First-principles data

1. Ti4Si3Ge (P2/m): PET-OMat-S (machine-learned potential) (remark: without LO-TO splitting) highest phonon wavenumber at q = 0 (without LO–TO splitting) 373 cm⁻¹
2. L12 Pd3Au (Pm-3m): r²SCAN (remark: without LO-TO splitting) highest phonon wavenumber at q = 0 (without LO–TO splitting) 199 cm⁻¹
3. trigonal Al1 As1 Ga1 Sb1 (P3m1, #156): PBE (remark: without LO-TO splitting) highest phonon wavenumber at q = 0 (without LO–TO splitting) 343 cm⁻¹
4. trigonal ordered MgSe0.25Te0.75 (P3m1, #156): PBE (remark: without LO-TO splitting) highest phonon wavenumber at q = 0 (without LO–TO splitting) 293 cm⁻¹
5. MnAl2B6 (C2/m): MACE-MPA-0 (machine-learned potential) (remark: without LO-TO splitting) highest phonon wavenumber at q = 0 (without LO–TO splitting) 800 cm⁻¹
6. trigonal Cd1 Mg2 O4 Zn1 (P3m1, #156), +1% (11-20) biaxial strain: PET-OMat-S (machine-learned potential) (remark: without LO-TO splitting) highest phonon wavenumber at q = 0 (without LO–TO splitting) 598 cm⁻¹
7. tetragonal Y2Ti2O5S2 (YTOS) (I4/mmm, #139), at a pressure of 12 GPa: PBEsol (remark: without LO-TO splitting) highest phonon wavenumber at q = 0 (without LO–TO splitting) 958 cm⁻¹
8. rhombohedral Ag1 Cu2 Pt1 (R-3m, #166): PET-OMAD-S (machine-learned potential) (remark: without LO-TO splitting) highest phonon wavenumber at q = 0 (without LO–TO splitting) 234 cm⁻¹
9. trigonal Al3 As1 Sb2 (P3m1, #156), -1.5% (11-20) biaxial strain: PBE (remark: without LO-TO splitting) highest phonon wavenumber at q = 0 (without LO–TO splitting) 354 cm⁻¹
10. alpha-boron (R-3m, #166), -0.8% (10-10) biaxial strain: PBEsol (remark: without LO-TO splitting) highest phonon wavenumber at q = 0 (without LO–TO splitting) 1206 cm⁻¹
11. rhombohedral K4 P2 Sn1 (R-3m, #166): PET-OMat-S (machine-learned potential) (remark: without LO-TO splitting) highest phonon wavenumber at q = 0 (without LO–TO splitting) 266 cm⁻¹
12. tetragonal K1 Li1 Te1 (P4/nmm, #129), -1% (001) biaxial strain: PBE (remark: without LO-TO splitting) highest phonon wavenumber at q = 0 (without LO–TO splitting) 330 cm⁻¹
13. CsCl-type CaTl (Pm-3m, #221), [001], [110] shear strain component = +1.12%: PET-OMat-S (machine-learned potential) (remark: without LO-TO splitting) highest phonon wavenumber at q = 0 (without LO–TO splitting) 122 cm⁻¹
14. rhombohedral S8 Sn3 Zr1 (R-3m, #166): PBE (remark: without LO-TO splitting) highest phonon wavenumber at q = 0 (without LO–TO splitting) 316 cm⁻¹
15. NbSe2 (niobium diselenide), two-dimensional structure, biaxial strain ε∥ = +2.4%: PBEsol (remark: without LO-TO splitting) highest phonon wavenumber at q = 0 (without LO–TO splitting) 277 cm⁻¹
16. ordered W0.5Mo0.5S2, two-dimensional structure: GFN1-xTB (tight binding) (remark: without LO-TO splitting) highest phonon wavenumber at q = 0 (without LO–TO splitting) 433 cm⁻¹
17. Ga3AlN2P2 (Cmm2), +3.6% biaxial strain in the (001) plane: MACE-MPA-0 (machine-learned potential) (remark: without LO-TO splitting) highest phonon wavenumber at q = 0 (without LO–TO splitting) 431 cm⁻¹
18. B2 ScAl (Pm-3m, #221): PBEsol+U (remark: without LO-TO splitting) highest phonon wavenumber at q = 0 (without LO–TO splitting) 291 cm⁻¹
19. tetragonal Cs1 In1 O6 Sn2 (P4/mmm, #123): SevenNet-l3i5 (machine-learned potential) (remark: without LO-TO splitting) highest phonon wavenumber at q = 0 (without LO–TO splitting) 801 cm⁻¹
20. CrAl3 (Pm-3m), on the lattice of CrIr3: PBE (remark: without LO-TO splitting) highest phonon wavenumber at q = 0 (without LO–TO splitting) 395 cm⁻¹
21. hexagonal ordered Ta0.5Nb0.5P (P-6, #174): PET-OMAD-S (machine-learned potential) (remark: without LO-TO splitting) highest phonon wavenumber at q = 0 (without LO–TO splitting) 419 cm⁻¹
22. MoSe2 (molybdenum diselenide), two-dimensional structure, biaxial strain ε∥ = -2%: PBEsol (remark: without LO-TO splitting) highest phonon wavenumber at q = 0 (without LO–TO splitting) 361 cm⁻¹
23. quartz (silica) (P3121, #152): PBEsol (remark: without LO-TO splitting) highest phonon wavenumber at q = 0 (without LO–TO splitting) 1141 cm⁻¹; vs experimental value: highest zone-centre phonon = 1157 cm⁻¹ (1.5 K, infrared reflectivity fit)
24. orthorhombic Ga1 In1 P1 Sb1 (Pmm2, #25), -2.4% (001) biaxial strain: PET-OMAD-S+D3(BJ) (machine-learned potential) (remark: without LO-TO splitting) highest phonon wavenumber at q = 0 (without LO–TO splitting) 326 cm⁻¹